## Al1 Ca3 O1 (Pm-3m)
HSE03 results
volume: 22.6 Å³/atom

## Bi1 La1 Na2 S3 Te1 (Pm)
LDA results
volume: 25.2 Å³/atom

## Cs1 F5 K2 Rb2 (C2/m)
r2SCAN+D3(BJ)-ATM results
volume: 21.5 Å³/atom

## MoAlB4 (P6/mmm)
OFR2 results
volume: 8.6 Å³/atom

## Al1 O1 Sr3 (Pm-3m)
PET-OMAD-S (machine-learned potential) results
volume: 26.6 Å³/atom

## Au4 Bi1 Pb4 Sb3 (P-43m)
GGA-PBEsol results
volume: 26.9 Å³/atom

## KSbO2 (C2/c)
PET-MAD-S 1.6 (machine-learned potential) results
volume: 18.6 Å³/atom

## Cs1 Li1 Mg1 O2 (C2/m)
MACE-MPA-0+D3(BJ) (machine-learned potential) results
volume: 15.2 Å³/atom

## Cu2 La1 Sn3 (P6/mmm)
SG4 results
volume: 22.0 Å³/atom

## CsNaHgSe2 (I-4m2)
GGA-PBEsol results
volume: 29.6 Å³/atom

## Au2 Ba1 Sn1 Sr1 (C2)
SevenNet-l3i5 (machine-learned potential) results
volume: 30.4 Å³/atom

## In1 La1 Te2 (R3m)
PET-OMat-S (machine-learned potential) results
volume: 38.4 Å³/atom

## scandium monotelluride (P6_3/mmc)
PET-OMat-S (machine-learned potential) results
volume: 25.6 Å³/atom
experimental value: volume 24.71 Å³/atom (293 K, diffraction)

## Cu1 Nb6 Ni2 Pt3 (C2/m)
LDA results
volume: 14.7 Å³/atom

## Al3 Rh1 Ti2 (P3m1)
HSE results
volume: 15.9 Å³/atom

## La1 N1 Ru2 Si2 (I4/mmm)
LDA results
volume: 15.5 Å³/atom